Computed values

compound, symmetry, theory, net magnetization [Bohr magnetons per atom], measured
layered double perovskite BaLaCo2O6, -, r²SCAN+U, 0.0, "saturation moment per atom = 0.4 μB (5 K, SQUID magnetometry)"
BaNi2V2O8, No. 148, r²SCAN+U, 0.0, -
MnB4, Pnnm, r2SCAN, 0.0, -
BaMn3O6, No. 12, r2SCAN, 0.4, -
Ba3Mn2WO9, No. 164, r2SCAN, 0.5, -
Gd2WO6, No. 19, r2SCAN, 0.0, -
GdRu2P2, No. 139, r2SCAN, 0.0, -
Mn5(TeO3)4Cl2, No. 14, r²SCAN+U+rVV10, 0.2, -
Ti5Se8, No. 12, r2SCAN, 0.0, -
SrFe2(P2O7)2, No. 2, r²SCAN+U, 0.0, -
Y2MnFe, No. 160, r²SCAN+rVV10, 0.1, -
CuMnCl4, No. 10, r²SCAN+U+rVV10, 0.7, -